* PbAu2O4 (I41/a): r²SCAN+rVV10 rigidity modulus 36 GPa, Young's modulus 97 GPa
* Na$_{5}$CoO$_{4}$F$_{2}$ (P$\bar{1}$): HSE atomic volume 13.2 Å3/atom
* ordered Hf$_{0.5}$Ti$_{0.5}$F$_{3}$ (R$\bar{3}$): r²SCAN+rVV10 net magnetic moment μ 0.25 Bohr magnetons per atom
* Ba$_{2}$Ge$_{5}$S$_{12}$ (P1): r²SCAN+rVV10 crystallographic density D$_{x}$ 3.67 g/cm³, energy above the lowest-energy combination of other phases 54 meV/atom, cohesive energy of the solid 4.10 eV atom⁻¹
* calcium lanthanum telluride (Ca$_{3}$La$_{2}$Te$_{6}$) (R$\bar{3}$m): HSE calculated smallest valence-to-conduction band separation at the same k-point 2.36 eV
* Mn$_{2}$TiO$_{2}$F$_{4}$ (P4$_{2}$nm): r²SCAN+U atomic volume 12.2 Å3/atom
* Hf2CuBr (P4/nmm): GGA-PBE net magnetic moment μ 0.00 Bohr magnetons per atom
* Pt$_{4}$Sn intermetallic (Cmmm): GGA-PBE rigidity modulus 49.5 GPa, Young's modulus 138 GPa
* Ca$_{2}$(CN$_{2}$)Te (P2/m): r²SCAN+rVV10 atomic volume 19.9 Å3/atom
* RhTeCl (Pmmn): r²SCAN+D4 calculated VBM–CBM gap 0.00 eV [experimental value: RhTeCl (Cm): band gap = 0.7 eV (295 K, transmission EELS onset)]
* ZrNi$_{3}$Au$_{2}$ intermetallic (P6$_{3}$mc), without spin polarization: r²SCAN formation enthalpy -0.34 eV atom⁻¹
* ScAlCrTiO$_{6}$ (P1): r²SCAN+U crystallographic density D$_{x}$ 4.37 g/cm³
* francium palladium fluoride (FrPdF$_{3}$) (R$\bar{3}$m): HSE calculated smallest valence-to-conduction band separation at the same k-point 3.77 eV, crystallographic density D$_{x}$ 6.76 g/cm³, energy above the lowest-energy combination of other phases 46 meV/atom
* PbFCl-type CaBrF (P4/nmm): HSE atomic volume 22.1 Å3/atom
* LaScTeO$_{6}$ (P312): HSE calculated smallest valence-to-conduction band separation at the same k-point 5.19 eV, crystallographic density D$_{x}$ 5.36 g/cm³, energy above the lowest-energy combination of other phases 2 meV/atom
* copper platinum iodide (Cu$_{2}$PtI$_{4}$) (P$\bar{1}$): HSE06+D3 net magnetic moment μ 0.00 Bohr magnetons per atom
* Bi$_{2}$O$_{2}$S (Pnnm): GGA-PBE net magnetic moment μ 0.00 Bohr magnetons per atom
* Nb$_{2}$Co$_{7}$Pt$_{11}$ intermetallic (P4/mmm): r²SCAN crystallographic density D$_{x}$ 16.10 g/cm³, energy above the lowest-energy combination of other phases 40 meV/atom, cohesive energy of the solid 5.75 eV atom⁻¹, DOS at E$_{F}$ 0.37 per eV per atom
* Ta$_{2}$V$_{3}$B$_{4}$P$_{3}$ (P$\bar{6}$m2): r²SCAN formation enthalpy -0.83 eV atom⁻¹
* monoclinic Gd$_{2}$O$_{3}$ (C2/m): GGA-PBE formation enthalpy -3.42 eV atom⁻¹ [experimental value: formation enthalpy = -1819.6 kJ/mol, or -3.7718 eV/atom (monoclinic, 298 K)]
* Mg2Si (P6222): GGA-PBE crystallographic density D$_{x}$ 2.15 g/cm³, cohesive energy of the solid 2.53 eV atom⁻¹, DOS at E$_{F}$ 0.48 per eV per atom [experimental value: Mg2Si (Fm-3m): density = 1.99 g/cm³ (300 K)]
* orthorhombic CsPbBr3 (Pnma), gap: HSE06, wavelength: 589, thickness: 500: r²SCAN+rVV10 calculated Kane energy parameter of the lowest vertical band-to-band transition 0.00 eV
* magnesium manganese hydride (MgMn$_{2}$H$_{4}$) (Fd$\bar{3}$m): r²SCAN calculated VBM–CBM gap 0.00 eV
* delta-Pd2Al3 (P-3m1): r²SCAN rigidity modulus 74 GPa, Young's modulus 189 GPa